First-principles data

Within PET-MAD-S 1.6 (machine-learned potential), Mg<sub>5</sub>S<sub>4</sub>Se (No. 160) is found to have a bulk modulus B of 55 GPa.
2H-SiC (No. 186) (started as wurtzite) was studied in GFN1-xTB (tight binding), where its bulk modulus B equals 203 GPa. Experiment gives SiC (phase not stated) a bulk modulus of 224 GPa.
Within MACE-MPA-0 (machine-learned potential), HfVO<sub>4</sub> (No. 109) is found to have a bulk modulus B of 198 GPa.
TaNb<sub>2</sub>WB<sub>4</sub> (No. 160) was studied in PET-OMAD-S (machine-learned potential), where its bulk modulus B equals 239 GPa.
Within PET-MAD-S 1.6 (machine-learned potential), NaSnFBr<sub>2</sub> (No. 123) is found to have a bulk modulus B of 28 GPa.
MoP (No. 109) was studied in PET-OMat-S (machine-learned potential), where its bulk modulus B equals 210 GPa. Experiment gives MoP (WC-type hexagonal, P-6m2) a bulk modulus of 213 GPa (powder, 300 K, high-pressure synchrotron XRD).
Within MACE-MPA-0 (machine-learned potential), LaGa<sub>2</sub> (No. 191) (on the lattice of YGa2) is found to have a bulk modulus B of 88 GPa.
GaAlSb<sub>2</sub> (No. 115) was studied in PET-OMat-S (machine-learned potential), where its bulk modulus B equals 48 GPa.